{"compound": "GeZn2O3", "space_group": "P63mc", "method": "PBE", "hole eff. mass (directional harmonic avg.) [m0]": 2.957}
{"compound": "Co1 O3 Sc1", "space_group": "P4mm", "system": "pressurized to 3 GPa", "method": "PBEsol", "atomic volume [Å³/atom]": 10.6}
{"compound": "As1 Au2 Na4 Sb1", "space_group": "Amm2", "method": "PBE", "atomic volume [Å³/atom]": 24.9}
{"compound": "Co3 Fe1 Ge1 Si3", "space_group": "R3", "method": "PBE", "average DOS within approximately ±0.2 eV of the Fermi level [states/eV per atom]": 0.612, "electron spin polarization in an energy window around E_F [%]": -61.13, "largest atomic spin magnetic moment [μ_B]": 0.508}
{"compound": "trigonal Se", "space_group": "P3221", "measured": "volume = 26.10 Å³/atom (diffraction)", "method": "r2SCAN+rVV10", "atomic volume [Å³/atom]": 26.8}
{"compound": "FeCoPtNi", "space_group": "Pmmm", "measured": "Fe0.25Co0.25Ni0.25Pt0.25 (alloy, Fm-3m): saturation moment per atom = 1.464 μB (magnetization isotherm at 50 K)", "method": "WC", "net magnetization [μB/atom]": 1.38}
{"compound": "α-Si3N4", "system": "+1% (0001) biaxial strain, out-of-plane dimension fixed", "method": "PBE", "mean biaxial stress (tension positive) [GPa]": 5.209}
{"compound": "Ag1 Cu3 Ti4", "space_group": "Amm2", "system": "biaxial ε_∥ = +2%, (001) plane", "method": "PBE", "average DOS within approximately ±0.2 eV of the Fermi level [states/eV per atom]": 0.628, "elastic strain energy [meV atom⁻¹]": 6.139, "mean biaxial stress (tension positive) [GPa]": 3.114}
{"compound": "Al1 N1 Ti2", "space_group": "P63/mmc", "method": "LDA", "average DOS within approximately ±0.2 eV of the Fermi level [states/eV per atom]": 0.458}
{"compound": "S1 Zn1", "space_group": "P3m1", "system": "+0.8% strain applied along the [1-100] axis", "method": "r2SCAN", "mean transverse normal strain [%]": -0.228}
{"compound": "Ge1 Ni4 Si3", "space_group": "R3", "system": "biaxial ε_∥ = +1%, (0001) plane", "method": "PBE", "average DOS within approximately ±0.2 eV of the Fermi level [states/eV per atom]": 0.343}
{"compound": "Ga1 In2 S3 Se1", "space_group": "P3m1", "system": "+1.5% strain applied along the [11-20] axis", "method": "r2SCAN+D3(BJ)", "cell length a [Å]": 3.931, "c-axis length [Å]": 12.75, "ρ [g/cm^3]": 4.561, "mean NN distance [Å]": 2.455, "smallest first-neighbour distance of sulfur [Å]": 2.299, "maximum first-shell bond length around sulfur [Å]": 2.722}